Computed values

| Compound | Space group | Functional | Result | observed |
|---|---|---|---|---|
| sillenite-type bismuth silicon oxide | - | r²SCAN | bulk modulus 53 GPa | bulk modulus = 63 GPa (powder, synchrotron X-ray diffraction under pressure) |
| C<sub>24</sub>H<sub>24</sub>FeN<sub>6</sub>O<sub>2</sub>S<sub>2</sub> | P-1, no. 2 | r2SCAN+rVV10 | electron effective mass 3.70 electron masses | - |